At the GGA-PBEsol level, BaCa2F6 (space group P-3m1, No. 164) (biaxial ε∥ = -0.8%, (0001) plane) shows a lattice constant a of 4.010 Å, a lattice constant c of 19.75 Å, a density of 4.001 g/cm³, a mean distance to the nearest neighbour of 2.372 Å, a shortest distance from F to its first shell of neighbours of 2.290 Å and a longest distance from F to its first shell of neighbours of 3.191 Å.
At the SevenNet-0 (machine-learned potential) level, TiAgAl2 (space group P4/mmm, No. 123) (at 6 gigapascals) (remark: without LO-TO splitting) shows a highest zone-center phonon frequency of 315 cm-1.
According to MACE-MPA-0 (machine-learned potential), Ag2VNbO6 (space group Fm-3m, No. 225) (remark: without LO-TO splitting) has a highest zone-center phonon frequency of 849 cm-1.
According to GGA-PBEsol, TiMo (space group Pm-3m) has a volume of 15.3 Å³/atom.
At the GGA-PBEsol level, In2Ga2Al3P7 (space group I-4m2) (-3% uniaxial strain along [001]) (remark: doubtful) shows a mean electron effective mass of 0.34 m_e.
At the GGA-PBE level, Ti2ZrMoC4 (space group C2/m, No. 12) (biaxial ε∥ = +2.25%, (001) plane) shows a density of states within about 0.2 eV of the Fermi level of 0.356 states/eV per atom.
At the r2SCAN meta-GGA level, frankdicksonite (barium difluoride) shows a volume of 20.0 Å³/atom. As measured, BaF2 (Fm-3m) has a volume of 19.86 Å³/atom (diffraction).
According to DFT-LDA, rutile-type ruthenia has an elastic constant C33 of 627.2 GPa and an elastic constant C44 of 116.3 GPa.
At the GGA-PBEsol level, RuCo3GeSi3 (space group R3, No. 146) shows a formation energy of -0.58 eV/atom.
According to DFT-LDA, AgCu2Ti (space group F-43m) has a volume of 13.6 Å³/atom.
According to GGA-PBEsol, CuPt-ordered In2PAs (space group R3m) (+2% biaxial strain in the (0001) plane) has an energy relative to the unstrained cell of 7.411 meV/atom and a mean in-plane stress, positive in tension of 2.370 GPa.
According to HSE06 hybrid DFT, Y3InN4 (space group C2/m) has a calculated band gap of 2.09 eV.
At the GGA-PBE level, Ga2AlPAs2 (space group P3m1, No. 156) shows a volume of 22.9 Å³/atom.
According to PET-OMat-S (machine-learned potential), Co2PtAl (space group Pmmm, No. 47) has a shear modulus (Hill average) of 73.16 GPa, a Young's modulus (Hill average) of 192.4 GPa, a Poisson's ratio (Hill average) of 0.315, a longitudinal speed of sound in a polycrystal of 4.949 km/s, a transverse speed of sound in a polycrystal of 2.573 km/s and an elastic Debye temperature of 366.8 K.
According to r2SCAN meta-GGA, a sheet of titanium(III) bromide (uniaxial strain of -0.75% parallel to the shortest primitive vector) has a calculated band gap of 0.17 eV.
According to PW91, BaCaTi2O6 (space group Pm, No. 6) (at 8 gigapascals) has a calculated band gap of 2.00 eV.
At the r2SCAN+D3(BJ) level, InB3N2As2 (space group Imm2, No. 44) shows a calculated band gap of 0.64 eV.
At the PET-MAD-S 1.6 (machine-learned potential) level, YInN2 (space group P4/mmm) (-2% uniaxial strain along [110]) shows an energy relative to the unstrained cell of 4.587 meV/atom and a uniaxial stress, positive in tension of -5.559 GPa.
At the DFT-LDA level, VCrH (space group Cm, No. 8) (biaxial ε∥ = +4.5%, (001) plane) shows a density of states within about 0.2 eV of the Fermi level of 0.663 states/eV per atom and a mean Fermi velocity of 2.887 10⁵ m/s.
At the GGA-PBE level, Mg2SnGeO6 (space group R3, No. 146) shows a shear modulus (Hill average) of 94.87 GPa, a Young's modulus (Hill average) of 239.2 GPa, an elastic constant C11 of 303.6 GPa, an elastic constant C12 of 113.4 GPa and an elastic constant C13 of 95.31 GPa.
According to SevenNet-l3i5 (machine-learned potential), AgHgAsTe3 (space group Cc) has a bulk modulus of 17 GPa.
According to HSE06@PBE, WMoSe2Te2 (space group P3m1, No. 156) (strained +6.75% in shear between [11-20] and [0001]) has a calculated band gap of 0.96 eV.
According to Stillinger-Weber (force field), Cd2HgTe3 (space group C222) has an energy relative to the I-4m2 order of 0.001 meV/atom.
At the GGA-PBEsol level, a sheet of arsenious sulfide (uniaxial strain of +1% in the sheet plane, transverse to the shortest primitive vector) shows an energy relative to the unstrained cell of 0.476 meV/atom and a uniaxial stress, positive in tension of 0.350 N/m.